hexagonal Li3Bi (trilithium bismuthide) [P6_3/mmc] (-1.6% axial strain in the [0001] direction) was studied in PBE, where its computed direct gap E_g,dir equals 0.930 eV.
rhombohedral CuGaSTe [R3m] (+2% axial strain in the [0001] direction) was studied in PBEsol+D3(BJ) (remark: doubtful: the gap is so narrow that the bands may be crossed or inverted), where its computed direct gap E_g,dir equals 0.606 eV.
When unstrained SiC (cubic, F-43m) is measured, the smallest direct gap is 6.0 eV (300 K). Within PBE0@PBE, 2H-carborundum [P6_3mc] (biaxially strained by -0.5% in the (0001) plane) is found to have a computed direct gap E_g,dir of 5.767 eV.
orthorhombic ordered Cd0.25Zn0.75Se0.125S0.625Te0.25 [Cmm2] (biaxially strained by +2% in the (001) plane) was studied in HSE06@PBE, where its computed direct gap E_g,dir equals 1.741 eV.
Within HSE06@PBE, orthorhombic ZnSnPAs [I2_12_12_1] is found to have a computed direct gap E_g,dir of 0.829 eV.
tetragonal ordered Ga0.5Al0.5Sb [P-4m2] was studied in HSE06@PBE, where its computed direct gap E_g,dir equals 1.233 eV.
cubic HfSiO4 (hafnium(IV) silicate) [F-43m] was studied in PBE, where its computed direct gap E_g,dir equals 4.787 eV.
Within rev-vdW-DF2, trigonal ordered ZrS0.75Se1.25 [P3m1] is found to have a computed direct gap E_g,dir of 0.866 eV.
trigonal ScGe2SbS5 [P3m1] was studied in rev-vdW-DF2, where its computed direct gap E_g,dir equals 0.836 eV.
Within PBEsol0, orthorhombic TaVO5 [Pmn2_1] is found to have a computed direct gap E_g,dir of 4.095 eV.
A 2D form of Al2NCl (biaxial in-plane strain ε = +1.5%) was studied in PBEsol, where its computed direct gap E_g,dir equals 2.651 eV.
Within PBE+D3(BJ), orthorhombic ZnSeO4 (zinc selenate) [Cmcm] is found to have a computed direct gap E_g,dir of 2.207 eV.
rhombohedral ordered InGa0.5Al0.5O3 [R3] (biaxially strained by +2% in the (11-20) plane) was studied in PBEsol, where its computed direct gap E_g,dir equals 2.005 eV.
When W0.5Mo0.5SSe (alloy, P63/mmc) is measured, the optical gap is 1.74 eV (nanostructure, UV-Vis absorbance). Within HSE06@PBE, monoclinic ordered W0.5Mo0.5SSe [Pm] is found to have a computed direct gap E_g,dir of 1.913 eV.
trigonal CdZn2S3 [P3m1] (-3.6% axial strain in the [1-100] direction) was studied in PBE, where its computed direct gap E_g,dir equals 1.267 eV.
Within HSE06, tetragonal KLaScTaO6 [P4mm] is found to have a computed direct gap E_g,dir of 3.442 eV.